Simulation summary

formula, symmetry, case, expt., method, theoretical band gap [eV]
orthorhombic Ba4AsBr2Cl3, #44, -, -, optB86b-vdW, 1.58
BaSrAgBi, F-43m, -, -, LC-ωPBE, 3.02
rhombohedral ordered CaS0.5Te0.5, #166, -, -, DD-r²SCANH, 2.65
Ba2HgCu, R3m, -, -, HISS, 0.00
tetragonal TaCuGeSi, #129, using the HfCuGeSi cell parameters, -, HSEsol, 0.00
orthorhombic ordered Ga0.25Al0.75P0.75Sb0.25, #38, -, -, vdW-DF-cx, 0.39
orthorhombic ordered AlP0.4Sb0.6, #44, -, -, HSE06, 1.32
orthorhombic NaSnBr3, #36, ε_biax = +1.5% in the (010) plane, -, HSE06, 2.98
orthorhombic RbMgAuS2, #67, -, -, RS-DDH, 3.80
rhombohedral Ba4As2HBr, #166, ε_biax = +1.5% in the (0001) plane, -, PBEsol, 1.22
SnAs2Se4, R-3m, -, -, r²SCAN+rVV10, 0.40
Sr2MnCdO2Se2, Cm, -, -, HSEsol, 2.53
tetragonal ordered Mg0.4Zn0.6Te, #119, uniaxial strain ε = +1.5% along [110], -, r²SCAN+D4, 2.05
PtPd2, P-3m1, -, -, r²SCAN+SOC, 0.00
cubic NiAgAl2, #225, -, -, HSE06, 0.00
2H-WS2, #194, applied [0001]–[1-100] shear of +6.75%, "unstrained WS2 (P63/mmc): band gap 1.35 eV (indirect, bulk)", MN12-SX, 1.60
CaSnTe2, R-3m, -, -, mBEEF, 1.40
MoSi2-type Au2Al, -, uniaxial strain ε = -0.8% along [110], "unstrained Au2Al (phase not stated): band gap 0 eV (metallic, no gap)", HSE06, 0.00
cubic Pb7Si, #215, -, -, rSCAN, 0.00
InGaN2, R-3m, at 1.5 GPa, "In0.5Ga0.5N (alloy, wurtzite, P63mc): band gap 1.75 eV (film, 295 K, optical absorption)", HSE06, 1.75
rhombohedral LuRhH6, #166, using the LaRhH6 cell parameters, -, HSE06, 2.22
hexagonal HgP2, #194, at 4 GPa, -, rVV10, 0.00
AlB4N5, I-4m2, +2% uniaxial strain along [110], -, MVS, 3.86
tetragonal HfScCu, #129, -, -, HSE06, 0.00
tetragonal Ga3BP4, #115, -, -, HSE06, 1.44
tetragonal LiBaAlBi2, #119, -, -, mTASK, 1.04
monoclinic ordered Li2Te0.5Se0.5S2, #12, -, -, r²SCAN+D3(BJ), 1.27
trigonal HgZn5S6, #156, -, -, PBE0, 2.69
orthorhombic ordered HfSe0.5S0.5, #74, -, -, BEEF-vdW, 0.00
hexagonal YRh3Al2, #191, using the YCu3Al2 cell parameters, -, PBEsol, 0.00
monoclinic CsRbSn2O3, #5, using the CsKSn2O3 cell parameters, -, r²SCANh, 2.20
LaCaNiCu, Amm2, -, -, SCAN, 0.00